Calculated properties

Formula, Symmetry, System, Method, Remark, Mean atomic volume [A^3/atom], experiment
ordered Cd0.5Mg0.5S, "Cm, No. 8", -, DFT (PBEsol), -, 24, -
Ga2BSb3, P3m1, -, PBE+D3(BJ), -, 25, -
YSc3InN5, "Cm, No. 8", -, DFT-LDA, -, 12, -
rhombohedral BaTiO3, -, -, rigid-ion Morse (force field), doubtful, 13, volume = 12.84 Å³/atom (diffraction)
Ti2Sn, "P6_3/mmc, No. 194", +1% (0001) biaxial strain, DFT (PBE), -, 19, unstrained Ti2Sn (P63/mmc): volume = 17.81 Å³/atom (diffraction)
Sc2InGaO6, "R3, No. 146", "R3 ordered phase, 100% dissimilar pairs", DFT (PBE), -, 12, -
ZrMoPt4Si6, "Pm, No. 6", -0.75% uniaxial deformation along [001], DFT (PBEsol), -, 15, -
VOF, R-3m, -, MACE-MPA-0 (machine-learned potential), -, 10, -